Calculations on Al2PAs (P-4m2) (+2% biaxial strain in the (001) plane) with GGA-PBE yield a calculated minimum direct band gap of 1.389 eV. In the lab, AlN (P63mc) at ambient pressure shows a volume of 10.43 Å³/atom (diffraction). Calculations on w-aluminium nitride (under an applied pressure of 15 GPa) with MEAM (force field) yield a cell volume per atom of 9.9 Å3/atom.